DFT results

PET-OMat-S (machine-learned potential) gives Mg2ZnAs2 (magnesium zinc arsenide) (space group I4/mmm, no. 139) a formation energy of -0.29 eV per atom. PBE gives Si7C4Ge3 (space group Cm, no. 8) a formation energy of 0.20 eV per atom. r2SCAN predicts that HfWO5 (hafnium tungsten oxide) (space group I4mm, no. 107) (remark: doubtful: it includes the strain energy of another functional's geometry) has a formation energy of -2.79 eV per atom. LDA gives Nb4VN5 (niobium vanadium nitride) (space group I4/m, no. 87) (remark: doubtful: it includes the strain energy of another functional's geometry) a formation energy of -1.60 eV per atom. PBE+U predicts that Li3TmV4O12 (lithium thulium vanadium oxide) (space group P1, no. 1) has a formation energy of -2.60 eV per atom. LDA predicts that CaHfCo5Ni5 intermetallic (space group Cmm2, no. 35) has a formation energy of -0.08 eV per atom. AM05 predicts that Cu2AgSn intermetallic (space group Fm-3m, no. 225) (remark: doubtful: it includes the strain energy of another functional's geometry) has a formation energy of 0.04 eV per atom. r2SCAN gives GeSb2Se2Te2 (space group I-4m2, no. 119) a formation energy of -0.04 eV per atom. PBE gives CdZn2SeTe2 (space group P3m1, no. 156) a formation energy of -0.49 eV per atom. rSCAN predicts that Sr2PbTiO6 (strontium lead titanium oxide) (space group P4/mmm, no. 123) (remark: doubtful: it includes the strain energy of another functional's geometry) has a formation energy of -2.63 eV per atom. PET-MAD-S 1.6 (machine-learned potential) predicts that HfV4C3 (hafnium vanadium carbide) (space group P6_3/mmc, no. 194) has a formation energy of -0.51 eV per atom. PBEsol predicts that Rb2AuCuO2 (rubidium gold copper oxide) (space group C2/m, no. 12) has a formation energy of -0.90 eV per atom. PBEsol predicts that AsNbO4 (space group Pnna) (remark: doubtful: it includes the strain energy of another functional's geometry) has a formation energy of -1.99 eV per atom. PBE predicts that tin dioxide (space group P3_221, no. 154) (remark: doubtful: it includes the strain energy of another functional's geometry) has a formation energy of -1.32 eV per atom. As measured, SnO2 (rutile, P42/mnm) has a formation enthalpy of -138.8 kcal/mol. PET-OMat-S (machine-learned potential) gives In3PAsSb (space group Imm2, no. 44) a formation energy of -0.16 eV per atom. PET-OMAD-S (machine-learned potential) gives Ti3Mo4 intermetallic (space group C2/m, no. 12) a formation energy of -0.14 eV per atom. SevenNet-l3i5 (machine-learned potential) predicts that RuNi2Sn intermetallic (space group Fm-3m, no. 225) has a formation energy of -0.01 eV per atom. MACE-MPA-0 (machine-learned potential) gives IrAg intermetallic (space group R-3m, no. 166) a formation energy of 0.36 eV per atom. MACE-MPA-0 (machine-learned potential) gives CrMn2S3 (chromium manganese sulfide) (space group C2/m, no. 12) a formation energy of -0.52 eV per atom. PBE predicts that Sn2SiGeO8 (space group Pmmm, no. 47) (remark: doubtful: it includes the strain energy of another functional's geometry) has a formation energy of -1.55 eV per atom. PET-OMat-S (machine-learned potential) gives Ni6Ge2Si (space group P-6, no. 174) a formation energy of -0.38 eV per atom. LDA predicts that Cd7HgS8 (cadmium mercury sulfide) (space group Cm, no. 8) (remark: doubtful: it includes the strain energy of another functional's geometry) has a formation energy of -0.63 eV per atom. r2SCAN+D3(BJ) gives AuBiF4 (gold bismuth fluoride) (space group Cmmm, no. 65) a formation energy of -1.67 eV per atom. LDA predicts that TiBrCl (space group P4/nmm, no. 129) has a formation energy of -1.27 eV per atom. PBEsol predicts that zirconium carbide (space group P6_3mc, no. 186) (initial symmetry P63mc, configuration 2) has a formation energy of -0.29 eV per atom. Measurements on ZrC (Fm-3m) find a formation enthalpy of -207.1 kJ/mol (298 K). PBE+U gives SrLuNi4O7 (space group Cmc21) a formation energy of -1.90 eV per atom. PBE predicts that cubic silver orthophosphate has a formation energy of -1.03 eV per atom. In experiments on it, the formation enthalpy is -990 kJ/mol (cubic, 298 K). SCAN predicts that Ti2NbAl9 intermetallic (space group C2/m, no. 12) (remark: doubtful: it includes the strain energy of another functional's geometry) has a formation energy of -0.44 eV per atom. r2SCAN predicts that PtNiGeSi (space group Pm, no. 6) (remark: doubtful: it includes the strain energy of another functional's geometry) has a formation energy of -0.46 eV per atom. PBE predicts that Sn5ZnP2BiAs (space group Amm2, no. 38) has a formation energy of 0.16 eV per atom. PBE+D3(BJ) predicts that a sheet of Mo3SnTe8 has a formation energy of -0.06 eV per atom. r2SCAN gives γ′-Fe4C (ferromagnetic) (remark: doubtful: it includes the strain energy of another functional's geometry) a formation energy of 0.16 eV per atom.